Simulation summary

formula  symmetry  method  remark  volume per atom [Å³ per atom]  experiment
Zn4As2IBr  I-4  r2SCAN  -  26.1  -
SnAg$_2$Ni$_2$Sb  P4mm  LDA  -  16.2  -
MnCo  Cmmm  PET-OMat-S (machine-learned potential)  not the ground state  10.8  -
SiC  Pnnm  r2SCAN  -  10.9  SiC (R3m): volume = 10.35 Å³/atom (diffraction)